Calculated properties

Q: What does r2SCAN+rVV10 give for tetragonal As2Ga4PSb [I-4]?
A: The volume is 23 Å^3/atom.

Task: estimate the r2SCAN+D4 result for tetragonal sodium copper carbide (NaCuC2) [P4/mmm] (+1% [100] uniaxial strain, lateral dimensions fixed) (remark: doubtful).
Answer: average high-frequency dielectric constant 4.573 and directionally averaged long-wavelength refractive index 2.138

Q: What does GGA-PBEsol give for tetragonal intermetallic TiCoPtGa [I-4m2] (at a pressure of 2 GPa)?
A: The volume is 13 Å^3/atom.

Q: What does r2SCAN+rVV10 give for Sr3Ag2Mg2P4 [P-3m1] (-2% biaxial strain in the (10-10) plane)?
A: The theoretical lowest direct bandgap is 0.973 eV.

Q: What does r²SCAN give for rock-salt HRb [Fm-3m]?
A: The polycrystalline Poisson's ratio ν (Hill average) is 0.211, the polycrystalline longitudinal elastic wave velocity v_l is 2.995 km/s, the transverse elastic wave velocity in the polycrystal is 1.813 km/s and the Debye characteristic temperature from elastic data is 198.8 K.

Q: What does PET-MAD-S 1.6 (machine-learned potential) give for CaPtAl [P4/nmm]?
A: The Hill shear modulus is 28.16 GPa, the polycrystalline Young's modulus (Hill) is 74.25 GPa, the stiffness matrix element C11 is 105.3 GPa, the stiffness matrix element C12 is 43.31 GPa, the stiffness matrix element C13 is 56.30 GPa and the stiffness matrix element C33 is 90.37 GPa.

Task: estimate the TM result for BaAl2Si2 [I4/mmm].
Answer: volume 21 Å^3/atom
In the lab, BaAl2Si2 (Pnma) shows a volume of 23.12 Å³/atom (10 K, diffraction).

Q: What does PET-MAD-S 1.6 (machine-learned potential) give for trigonal AsGa6P2Sb3 [P3m1]?
A: The volume is 25 Å^3/atom.

Q: What does AM05+U give for monoclinic CaO5TeZn [C2/c] (remark: doubtful)?
A: The reciprocal of the direction-averaged inverse hole effective mass is 2.209 mₑ.

Q: What does GGA-PBEsol give for rhombohedral C3Ge5 [R3m]?
A: The lowest zone-center optical phonon frequency (negative if imaginary) is 49.58 cm-1.

Task: estimate the HSE result for Fr3CsPt2H4 [Amm2] (+1.5% biaxial strain in the (100) plane).
Answer: theoretical lowest direct bandgap 2.047 eV

Task: estimate the GGA-PBEsol result for hexagonal barium indium nitride (Ba3InN3) [P6_3/m].
Answer: lowest zone-center optical phonon frequency (negative if imaginary) 68.54 cm-1, average κ_L at room temperature 1.848 W/(m·K), κ_lat ⊥ c at room temperature 1.593 W/(m·K), lattice thermal conductivity parallel to c (300 K) 2.358 W/(m·K) and Tr(κ_L)/3 at room temperature with zero isotopic mass variance 1.851 W/(m·K)

Task: estimate the PET-OMat-S (machine-learned potential) result for NaCaSeCl [R3m].
Answer: Hill shear modulus 11.45 GPa, polycrystalline Young's modulus (Hill) 29.79 GPa, stiffness matrix element C11 53.45 GPa, stiffness matrix element C12 18.17 GPa, stiffness matrix element C13 13.88 GPa and stiffness matrix element C33 33.01 GPa

Task: estimate the HSE result for orthorhombic ordered W0.5Mo0.5Si [Imm2].
Answer: E_f -0.2 eV per atom

Q: What does PET-OMAD-S (machine-learned potential) give for tetragonal ordered Hf0.5Zr0.5C [P4/mmm]?
A: The Hill shear modulus is 147.3 GPa, the polycrystalline Young's modulus (Hill) is 362.7 GPa, the largest normal-mode wavenumber at the simulation cell's Brillouin-zone center is 547.7 cm-1, the mixing enthalpy with respect to Fm-3m ZrC and Fm-3m HfC is 4.357 meV/atom, the polycrystalline Poisson's ratio ν (Hill average) is 0.231 and the polycrystalline longitudinal elastic wave velocity v_l is 6.565 km/s.

Q: What does PET-OMat-S (machine-learned potential) give for tetragonal intermetallic MoRh2Zn [P4/mmm]?
A: The stiffness matrix element C44 is 128.2 GPa, the polycrystalline Poisson's ratio ν (Hill average) is 0.289, the polycrystalline longitudinal elastic wave velocity v_l is 5.617 km/s, the transverse elastic wave velocity in the polycrystal is 3.058 km/s and the Debye characteristic temperature from elastic data is 418.4 K.

Q: What does r²SCAN give for Na2HOCl [P21/m] (remark: doubtful)?
A: The reciprocal of the direction-averaged inverse hole effective mass is 2.243 mₑ.

Task: estimate the HSEsol+SOC result for tetragonal barium strontium nickel silicide (BaSr3Ni4Si4) [I4mm] (at a pressure of 2 GPa).
Answer: density of states within about 0.4 eV of the Fermi energy 0.492 states/eV per atom

Q: What does GGA-PBEsol give for triclinic AgAlSeSiTe3 [P1]?
A: The E_f is -0.3 eV per atom.

Q: What does GGA-PBEsol give for tetragonal Al2InP2Sb [I-4m2] (at a pressure of 8 GPa) (remark: without LO-TO splitting)?
A: The highest-frequency Γ mode without LO–TO splitting is 458 cm-1.

Task: estimate the EAM (force field) result for CuAl2-type NiTa2.
Answer: volume 15 Å^3/atom
Measurements on NiTa2 (I4/mcm) find a volume of 15.55 Å³/atom (diffraction).

Q: What does HSE give for tetragonal vanadium sulfide (V3S2) [I4/mmm] (cell parameters taken from Ta3S2)?
A: The theoretical VBM–CBM gap is 0.0 eV.

Q: What does r²SCAN give for rhombohedral Ca4ClIN2 [R-3m]?
A: The theoretical VBM–CBM gap is 2.7 eV.

Task: estimate the r²SCAN result for trigonal sodium iron oxide (Na2FeO2) [P-3m1] (remark: not the ground state).
Answer: E_f -1.4 eV per atom